[MS-B86bl] ScCu2Al3 [P6/mmm]: density of states within about 0.2 eV of the Fermi level = 0.286 states/eV per atom
[HSE06 hybrid DFT] CrNb2Ti [P4/mmm], lattice parameters set to TiV2Cr values: density of states within about 0.2 eV of the Fermi level = 0.715 states/eV per atom, mean Fermi velocity = 5.823 10⁵ m/s
[MS-B86bl] Ba4Ga3Si5 [P3m1]: energy of formation = -0.41 eV/atom
[r2SCAN meta-GGA] RuSn2 [I4/mcm], -2% biaxial strain parallel to (110): lowest optical phonon at the zone centre (negative if imaginary) = 47.60 cm⁻¹
[r2SCAN meta-GGA] costibite CoSSb: density of states within about 0.2 eV of the Fermi level = 0.068 states/eV per atom
[HSE06 hybrid DFT] NbPt3 [P4/mmm]: volume = 15.6 Å³/atom; vs measured: NbPt3 (P21/m): volume = 15.35 Å³/atom (diffraction)
[r2SCAN meta-GGA] CdN2Si [I-42d], -1.5% biaxial strain parallel to (001): energy relative to the unstrained cell = 3.886 meV/atom, mean in-plane stress, positive in tension = -3.455 GPa
[DFT-LDA] AuIn2Pd [Fm-3m]: density of states within about 0.2 eV of the Fermi level = 0.244 states/eV per atom, mean Fermi velocity = 11.19 10⁵ m/s